Q: What does r²SCAN give for SnAuNa (Pnma)?
A: The ρ is 8.04 g/cc, the decomposition energy ΔEd (compound minus competing phases) is -36 meV atom⁻¹, the E_coh per atom is 2.97 eV atom⁻¹ and the DOS at EF is 0.23 per eV per atom.

Task: estimate the r²SCAN result for ZnCu2MgGe2 (P4/nmm).
Answer: V/N 16 Å^3/atom

Task: estimate the HSE06 result for Na2As2SeS3 (P1).
Answer: computed E_gap 2.0 eV

Q: What does r²SCAN+D4 give for ZnGeClF3 (Pmn21)?
A: The heat of formation is -2.1 eV atom⁻¹.

Task: estimate the DD-r²SCANH with spin-orbit coupling result for GaHgAgSe3 (C2221).
Answer: lowest direct band-to-band transition energy minus band gap in DD-r2SCANH 0.03 eV

Q: What does r²SCAN+D4 give for GeAsTe4I3 (P3m1)?
A: The total magnetic moment per atom is 0.0 μB per atom.

Q: What does r²SCAN+D4 give for rhombohedral Bi2Se3 (R-3m)?
A: The heat of formation is -0.4 eV atom⁻¹.
Measurements on it find a formation enthalpy of -139.6 kJ/mol (powder, 298 K, EMF of concentration cells).

Q: What does r²SCAN give for PtSr2 (Fm-3m)?
A: The V/N is 33 Å^3/atom.

Q: What does r²SCAN give for GdLiCl4 (I41/a)?
A: The V/N is 23 Å^3/atom.
Experiment gives GdLiCl4 (I41/a) a volume of 22.91 Å³/atom (diffraction).

Q: What does r²SCAN give for Nb2Ti3Si3C (P63/mcm)?
A: The heat of formation is -0.8 eV atom⁻¹.

Q: What does r²SCAN give for GaNaSi (P4/nmm)?
A: The V/N is 21 Å^3/atom.

Q: What does r²SCAN give for wurtzite InN (P63mc)?
A: The V/N is 16 Å^3/atom.
As measured, it has a volume of 15.39 Å³/atom (diffraction).

Q: What does HSE06 give for CuNaTe (P4/nmm)?
A: The heat of formation is -0.7 eV atom⁻¹.

Q: What does r²SCAN give for PdLi4H4 (I4/mmm)?
A: The electron-phonon resistivity at 300 K is 20 μΩ-cm.

Q: What does HSE06 give for InAlB2O6 (R-3) (remark: without LO-TO splitting)?
A: The ω_max(Γ) is 1277 cm^-1.

Task: estimate the HSE06 result for PtGe2O6 (P-31m).
Answer: computed lowest direct bandgap 2.74 eV